First-principles data

Formula; Space group; System; Functional; Result; experiment
La3Ga2Ge4 (001); C2/m, No. 12; 8.5 Å thick; r²SCAN; "average distance from each atom to its closest neighbor 2.725 angstrom; slab thickness d between the centres of the outermost atoms 6.221 angstrom; minimum distance between any two atoms 2.510 angstrom"; -
LiZnBO3; P-1, No. 2; neutral O-site vacancy (V_{O}) (site 5 of 6), 48 atoms per supercell; AM05; "computed max. energy gap near E_F 3.041 eV; computed HOMO-LUMO energy gap ΔE_HL 3.041 eV"; -
Co3Pd2Ni3 (11-20); R3m, No. 160; 5.1 Å thick; r²SCAN; "average distance from each atom to its closest neighbor 2.401 angstrom; slab thickness d between the centres of the outermost atoms 4.234 angstrom; minimum distance between any two atoms 2.293 angstrom"; -
SmAu2Si2; I4/mmm; -; HSE12s; "mean density of states in a window of roughly ±0.2 eV centred on E_F 0.280 states/eV per atom; spin polarization ratio near the Fermi energy 16.90 %; largest local spin magnetic moment μ_spin 5.878 Bohr magnetons"; -
Ca2Pt4Al3Si; P-4m2; neutral Ca-on-Pt antisite (site 1 of 3), 30-atom cell; GGA-PBEsol; mean density of states in a window of roughly ±0.4 eV centred on E_F 0.465 states/eV per atom; -
Sn2WMoS8; P3m1, No. 156; -; TM; computed HOMO-LUMO energy gap ΔE_HL 0.000 eV; -
VRu2Zn; Fm-3m; (110) surface, 6.3 Å film; SOGGA; mean density of states in a window of roughly ±0.2 eV centred on E_F 0.771 states/eV per atom; -
RuPtP; F-43m, No. 216; -; r2SCAN+SOC; "mean density of states in a window of roughly ±0.2 eV centred on E_F 0.331 states/eV per atom; avg. Fermi velocity v_F 8.641 10⁵ m/s"; -
Ba2HgSbBi (100); Cmc2_1, No. 36; 4.9 Å thick; WC; conduction band minimum below the vacuum level 1.66 eV; -
Ti6ZnBi; Pm-3, No. 200; Pb incorporated on the Bi sublattice (Pb_{Bi}), 1/4 substitution; HSE; mean density of states in a window of roughly ±0.4 eV centred on E_F 1.010 states/eV per atom; -
Ca2AuO2Br (11-20); R-3m, No. 166; 3.8 Å thick; r²SCAN; IP 4.50 eV; -
Co2Pd6Ni (100); Fmmm, No. 69; 7.6 Å thick; GGA-PBEsol; work function 5.02 eV; -
CdSe (001); P4_2/mnm, No. 136; 8.6 Å thick; MACE-MPA-0 (machine-learned potential); surface formation energy 0.29 J/m²; -
Mn3WFe2B4; Amm2, No. 38; -; GGA-PBEsol; "mean density of states in a window of roughly ±0.4 eV centred on E_F 0.697 states/eV per atom; spin polarization ratio near the Fermi energy 2.40 %; largest local spin magnetic moment μ_spin 2.134 Bohr magnetons; ΔH_mix relative to Mn2FeB2 (P4/mbm) and W2FeB2 (P4/mbm) 5.830 meV atom⁻¹"; -
Pd6AgZn2; Fmmm; -; LDA; computed band gap E_g 0.00 eV; -
Ba2BiTaO6; C2/m; -; HSE; "computed max. energy gap near E_F 3.537 eV; computed HOMO-LUMO energy gap ΔE_HL 3.537 eV"; Ba2BiTaO6 (R-3): band gap = 3.2 eV (film, 40 nm, optical absorption)